At the GGA-PBE level, ordered LaAl₀.₅Ga₀.₅O₃ (space group #148) (at 15 GPa) shows a theoretical bandgap energy of 4.3 eV.
At the GGA-PBE level, W₂MoSi₆ (space group #21) (-0.5% biaxial strain in the (001) plane) shows a volume per atom of 14 A^3/atom.
According to MACE-MPA-0 (machine-learned potential), epsilon-FeSi (space group #198) (at 8 GPa) has a lowest optical phonon frequency at Γ (imaginary shown as negative) of 193.8 cm-1.
At the GGA-PBEsol level, In₂AuGaP₄ (space group #25) (+1.2% biaxial strain in the (100) plane) shows a theoretical bandgap energy of 0.0 eV.
At the GGA-PBEsol level, PtCu₅Sn₆ (space group #12) (+1% biaxial strain in the (001) plane) shows an a-axis length of 12.55 Å, a cell parameter along the b axis of 4.160 Å, a lattice constant c of 8.642 Å, a theoretical density of 9.018 g cm⁻³, an average nearest-neighbor distance ⟨dNN⟩ of 2.590 Å and a minimum distance from Sn to its nearest neighbors of 2.647 Å.
According to DFT-LDA, CrTiCN (space group #123) (remark: not the ground state) has a theoretical density of 5.934 g cm⁻³, an average nearest-neighbor distance ⟨dNN⟩ of 2.029 Å, an a-axis length of 2.947 Å, a lattice constant c of 4.057 Å and an average of the 6 shortest interatomic distances from the Cr site of 2.065 Å.
According to CHGNet 0.3.0 (machine-learned potential), wurtzite CuH has a volume per atom of 8 A^3/atom. In the lab, CuH (P63mc) shows a volume of 8.36 Å³/atom (diffraction).
According to GGA-PBEsol, Co₄FePt₃ (space group #139) (+3% biaxial strain in the (001) plane) has an out-of-plane strain normal to (001) of -3.646 %.
According to PET-OMat-S+D3(BJ) (machine-learned potential), CdCl2-type NiCl2 (space group R-3m) has a volume per atom of 19 A^3/atom. Experiment gives it a volume of 20.31 Å³/atom (diffraction).
According to HSE06@PBE, Rb₄PtPdC₄ (space group #164) (on the lattice of Cs4PtPdC4) has a theoretical minimum direct energy gap of 2.104 eV.
According to GGA-PBE, La₃Si₂N₃O₄ (space group #119) (on the lattice of La3Ti2N3O4) has an average nearest-neighbor distance ⟨dNN⟩ of 2.156 Å and an average of the 5 shortest interatomic distances from the Si site of 1.945 Å.
At the GGA-PBE level, TaP (space group #187) shows a DOS within ~0.2 eV of EF of 0.157 states/eV per atom.
At the PBE+SOC level, Ba₃Hg₃As₂P (space group #174) (remark: doubtful: it includes the strain energy of another functional's geometry) shows a heat of formation of -0.8 eV atom⁻¹.
At the vdW-DF-cx level, Mn₃CoSi₄ (space group #146) (-2% uniaxial strain along [0001]) shows a net spin moment of 0.2 Bohr magnetons per atom.
At the MACE-MPA-0 (machine-learned potential) level, ordered Ta₀.₂₅Nb₀.₇₅As₀.₅P₀.₅ (space group #8) shows a G_VRH of 107.4 GPa and a polycrystalline Young's modulus (Hill) of 272.6 GPa.
According to RPBE, Be₂YN₂Cl (space group #187) (remark: doubtful) has a reciprocal of the direction-averaged inverse hole effective mass of 1.250 m₀.